NiAl2O4 (P4122), (110) surface
functional: r2SCAN+U
specific surface energy: 1.48 J m-2

CuAlSeS (I2₁2₁2₁)
functional: r2SCAN+rVV10
elastic shear modulus: 34 GPa
Young's modulus: 90 GPa

Li₂SiTeS₂ (Cmc2₁)
functional: HSE06+D3
average volume per atom: 21.1 Å³/atom

ZnBeAlPN₄ (Pc)
functional: DD-r2SCANH with spin-orbit coupling
computed band gap: 6.63 eV

SbB₃N₃Br₃ (Pmn2₁)
functional: r2SCAN+rVV10
magnetization M: 0.00 μ_B/atom

K₅Zr₈W₄₄Bi₈ (P4/mmm)
functional: r2SCAN+rVV10
remark: the magnetic order is undecided
maximum local moment m_max: 0.12 Bohr magnetons
saturation magnetisation μ_0M_s: 0.01 T
magnitude of the spin polarization at the Fermi level: 6 %

Hg₃O(AsO₄) (P2₁/c)
functional: G0W0@r2SCAN (with r2SCAN's spin-orbit coupling added)
smallest direct bandgap in single-shot GW (G₀W₀) with spin–orbit effects: 3.08 eV
computed G₀W₀+SOC gap difference Eg(direct) − Eg(fundamental): 0.07 eV

Li2(NH3)2Te (P-3m1)
functional: vdW-DF3-opt2
magnetization M: 0.00 μ_B/atom

ordered NiGe₀.₅Si₀.₅(101̄) surface (P2₁/m), no spin
functional: r2SCAN
specific surface energy: 1.66 J m-2

Mg9Zn3As4Te6 (P3m1), (11-22) surface
functional: r2SCAN+rVV10
specific surface energy: 0.72 J m-2

MgZn₂BeTe₄ (I4̄)
functional: a search for surface states (r2SCAN+rVV10)
computed total extent of surface states into the band gap: 0.04 eV
computed extension of filled surface states into the gap from the valence band edge: 0.00 eV
computed in-gap extent of unoccupied surface states below the bulk CBM: 0.04 eV

Ru3IrSi4 (R3)
functional: r2SCAN
density: 9.58 g/cm^3
decomposition energy (negative if stable): 51 meV/atom
E_coh: 6.21 eV/atom
electronic DOS g(EF): 0.44 per eV per atom

KTaN₂ (Pna2₁)
functional: HSE06
computed minimum vertical gap between the valence and conduction bands: 3.59 eV
measured: KTaN2 (Pbca): band gap = 2.5 eV (powder, diffuse reflectance)

Cu₂NiAl(111) surface (P4/mmm), no spin
functional: r2SCAN
specific surface energy: 1.64 J m-2

CuHgSBr (P2₁/m)
functional: HSE06
computed minimum vertical gap between the valence and conduction bands: 2.13 eV
density: 5.92 g/cm^3
decomposition energy (negative if stable): 28 meV/atom
measured: CuHgSBr (orthorhombic): density = 6.57 g/cm³ (298 K, experimental density)

RaBaPt (P3m1)
functional: r2SCAN+rVV10
magnetization M: 0.00 μ_B/atom